We ran hybrid DFT (HSE06) on MgHgSe2 (I-42d) and found that its theoretical smallest direct gap is 1.668 eV.
When InSbS3 (Cmc21) (under uniaxial strain of -1.2% in the [010] direction) is calculated with PBE0, the theoretical smallest direct gap is 2.294 eV.
When Li3YSc2S3Te3 (P31m) ((10-10) in-plane biaxial strain of -0.8%) is calculated with DFT-LDA, the theoretical smallest direct gap is 1.410 eV.
When AlBP2 (Pmn21) ([100] axis strained by +2.25%, remaining dimensions unchanged) is calculated with DFT (r2SCAN), the theoretical smallest direct gap is 0.862 eV.
We ran DD-r2SCANH on CaMgSn (F-43m) and found that its theoretical smallest direct gap is 1.868 eV.
When HfZr2S3Se3 (P3m1) (in the unit cell of TiZr2S3Se3) is calculated with rVV10, the theoretical smallest direct gap is 1.158 eV.
We ran CAM-B3LYP+SOC on AgCuCdSiTe4 (I-4) and found that its theoretical smallest direct gap is 3.252 eV, its shear modulus (Hill average) is 21.63 GPa, its Young's modulus (Hill average) is 56.09 GPa, its elastic constant C11 is 66.50 GPa, its elastic constant C12 is 37.89 GPa and its elastic constant C13 is 35.93 GPa.
We ran r2SCAN+D4 on In2Te2BrI (Cm) and found that its theoretical smallest direct gap is 1.466 eV.
We ran HISS on ordered Cs0.5K0.5Br (R-3m) (pressure: 3 GPa) and found that its theoretical smallest direct gap is 6.362 eV.
We ran DFT (r2SCAN) on ordered Mg0.25Zn0.75O (I4/mmm) and found that its theoretical smallest direct gap is 3.319 eV. Measurements on Mg0.25Zn0.75O (alloy, P63mc) find a band gap of 3.83 eV (film, optical absorption).
When CsRb2KH4 (P4/mmm) (-4.5% biaxial strain in the (001) plane, other dimensions held) is calculated with hybrid DFT (HSE06), the theoretical smallest direct gap is 3.102 eV, the energy relative to the unstrained cell is 12.43 meV/atom and the mean in-plane stress, positive in tension is -1.788 GPa.
When Cs4AuCuAs2 (C2/m) (pressure: 2 GPa) is calculated with GLLB-SC, the theoretical smallest direct gap is 2.268 eV.